DFT results

| formula | space group | functional | remark | volume [A^3/atom] | experiment |
|---|---|---|---|---|---|
| Ag2CaBa2S4 | C2/m, no. 12 | DFT (r2SCAN) | - | 24.7 | - |
| ZnNb2Hf2 | I4/mmm, no. 139 | optPBE-vdW | - | 19.0 | - |
| Bi2AgNi | P-3m1, no. 164 | DFT (LDA) | - | 21.5 | - |
| Sn4Sc3Si | P-6, no. 174 | PET-OMAD-S (machine-learned potential) | - | 22.1 | - |
| Sc3InGa4O12 | C2/m | DFT (PBEsol) | - | 11.1 | - |
| Mg4YPt5 | P4/mmm | DFT (PBEsol) | - | 16.6 | - |
| GaMn4Hf5 | P4/mmm, no. 123 | MACE-MPA-0 (machine-learned potential) | - | 16.5 | - |
| PdPtZr2 | Pmn21, no. 31 | DFT (r2SCAN) | - | 19.1 | - |
| SnBa2SiGe2 | Pc, no. 7 | DFT (PBEsol) | - | 28.5 | - |
| Ga11ScGe6O30 | P1, no. 1 | DFT (r2SCAN) | - | 11.2 | - |
| Al2B3P4As | R3m | MACE-MPA-0 (machine-learned potential) | - | 15.4 | - |
| Fe2Ti2Zr2As3 | Amm2, no. 38 | DFT (r2SCAN) | - | 15.3 | - |
| Sc2FeAg | P4/mmm | DFT (PBEsol) | - | 16.8 | - |
| Pb2AlZr5 | I4/mcm, no. 140 | EAM (force field) | doubtful: it relaxed to a cell whose proportions differ from the given one's by over 8% | 26.4 | - |
| Heusler Fe2MnSi | - | DFT (PBEsol) | - | 10.5 | volume = 10.92 Å³/atom (diffraction) |
| ZnGeP2 | C2 | DFT (r2SCAN) | - | 19.9 | ZnGeP2 (I-42d): volume = 20.05 Å³/atom (diffraction) |